{"formula": "half-Heusler TaFeSb", "sg": "F-43m", "case": "-1.5% uniaxial strain along [110]", "xc": "PBE", "remark": "doubtful", "orientationally averaged effective hole mass (harmonic average) [m_e]": 0.980}
{"formula": "Ru3Co5", "sg": "Pmm2", "case": "+3% biaxial strain in the (010) plane", "xc": "MACE-MPA-0 (machine-learned potential)", "strain energy [meV per atom]": 27.88, "average in-plane stress (σxx + σyy)/2 (tensile > 0) [GPa]": 11.46}
{"formula": "orthorhombic RuPtO4", "sg": "No. 65", "case": "+1.5% [010] uniaxial strain, lateral dimensions fixed", "xc": "SevenNet-l3i5 (machine-learned potential)", "strain energy [meV per atom]": 2.992, "uniaxial stress (+ tensile, − compressive) [GPa]": 5.620}
{"formula": "MoSSe", "case": "two-dimensional structure, +2% in-plane uniaxial strain perpendicular to the shortest lattice vector", "xc": "r2SCAN+rVV10", "remark": "doubtful", "valence band maximum below the vacuum level [eV]": 6.23}
{"formula": "orthorhombic RuPdZn2", "sg": "No. 25", "case": "(010) biaxial strain, ε = -0.5%", "xc": "PBEsol", "mean density of states in a window of roughly ±0.2 eV centred on EF [states/eV per atom]": 0.685, "avg. Fermi velocity vF [10⁵ m/s]": 3.800}
{"formula": "InGaAs2", "sg": "P3m1", "xc": "PBE", "elastic constant C44 [GPa]": 24.77}
{"formula": "Cu2InAlO4", "sg": "P-6m2", "case": "at 6 GPa", "xc": "PBEsol", "lattice parameter a [Å]": 3.013, "c [Å]": 23.00, "ρ_calc [g/cm^3]": 6.112, "average nearest-neighbor distance ⟨dNN⟩ [Å]": 1.876, "shortest In–neighbor distance in the first coordination shell [Å]": 2.113, "maximum distance from In to its first-shell neighbors [Å]": 2.114}
{"formula": "rhombohedral HgSnN2", "sg": "No. 160", "case": "uniaxial strain ∥ [11-20]: +2.4%", "xc": "PBEsol", "cell volume per atom [Å3/atom]": 16.3}
{"formula": "monoclinic MgZn5S6", "sg": "No. 8", "case": "uniaxial strain ∥ [001]: +1%", "xc": "HSE06@PBE", "calculated minimum vertical band gap [eV]": 3.288}
{"formula": "hexagonal WPb2", "sg": "No. 180", "case": "1.5 GPa", "xc": "LDA", "mean density of states in a window of roughly ±0.2 eV centred on EF [states/eV per atom]": 0.691}
{"formula": "orthorhombic VRuNb2O8", "sg": "No. 71", "case": "(001) biaxial strain, ε = -2%", "xc": "PBEsol", "remark": "doubtful", "mean density of states in a window of roughly ±0.4 eV centred on EF [states/eV per atom]": 0.499, "spin polarization near the Fermi level [%]": 51.63, "largest atomic spin magnetic moment [μ_B]": 0.932, "strain energy [meV per atom]": 17.46, "average in-plane stress (σxx + σyy)/2 (tensile > 0) [GPa]": -12.80}
{"formula": "Cd3ZnO4", "sg": "P-1", "case": "Cm order", "xc": "PBE0", "remark": "doubtful: it includes the strain energy of another functional's geometry", "E − E(C2/m ordering) [meV per atom]": 0.001}
{"formula": "MnP-type PtGe", "expt.": "volume = 16.08 Å³/atom (diffraction)", "xc": "PBEsol", "cell volume per atom [Å3/atom]": 16.2}
{"formula": "Zn3Bi2S2Cl8", "sg": "C2/m", "case": "-1.5% biaxial strain in the (001) plane", "xc": "PBE+D3(BJ)", "strain energy [meV per atom]": 3.004, "average in-plane stress (σxx + σyy)/2 (tensile > 0) [GPa]": -1.101}
{"formula": "Cu2O", "sg": "Pn-3m", "case": "+2.4% biaxial strain in the (110) plane", "xc": "LDA", "lowest q = 0 optical phonon frequency ν_opt (minus sign if imaginary) [cm⁻¹]": 51.61}
{"formula": "MnP-type FeAs", "xc": "PBE", "remark": "doubtful: the average over energy may be far from the value at the Fermi level itself, and can even change the other way", "mean density of states in a window of roughly ±0.4 eV centred on EF [states/eV per atom]": 0.582}
{"formula": "ZrTiTa2Si2", "sg": "Amm2", "case": "at 9 GPa", "xc": "r2SCAN", "mean density of states in a window of roughly ±0.2 eV centred on EF [states/eV per atom]": 0.709}
{"formula": "Sc3Ga2AlN6", "sg": "Cm", "xc": "PET-OMat-S (machine-learned potential)", "formation energy per atom [eV per atom]": -1.21}
{"formula": "monoclinic In5Ga3Te8", "sg": "No. 5", "case": "applied [100]–[010] shear of +2.25%", "xc": "r2SCAN", "average nearest-neighbor distance ⟨dNN⟩ [Å]": 2.773, "shortest Te–neighbor distance in the first coordination shell [Å]": 2.645, "maximum distance from Te to its first-shell neighbors [Å]": 3.249}
{"formula": "monoclinic ScGa5N6", "sg": "No. 8", "xc": "PBE", "average electron effective mass [m_e]": 0.19}
{"formula": "rhombohedral Si3Ge3N8", "sg": "No. 146", "xc": "SevenNet-0 (machine-learned potential)", "lowest q = 0 optical phonon frequency ν_opt (minus sign if imaginary) [cm⁻¹]": 163.7}
{"formula": "tetragonal CaMgNH", "sg": "No. 119", "case": "keeping the CaMgNF lattice", "xc": "PBE+rVV10L", "average electron effective mass [m_e]": 0.42}
{"formula": "monoclinic Ga3AlO6", "sg": "No. 8", "case": "(001) biaxial strain, ε = -3%", "xc": "PBEsol", "lattice parameter a [Å]": 11.79, "unit-cell edge length b [Å]": 2.917, "c [Å]": 5.900, "ρ_calc [g/cm^3]": 5.600, "average nearest-neighbor distance ⟨dNN⟩ [Å]": 1.845, "shortest O–neighbor distance in the first coordination shell [Å]": 1.821}
{"formula": "ilmenite MgTiO3", "case": "2.5 GPa", "xc": "PBE", "remark": "doubtful", "average electron effective mass [m_e]": 3.72}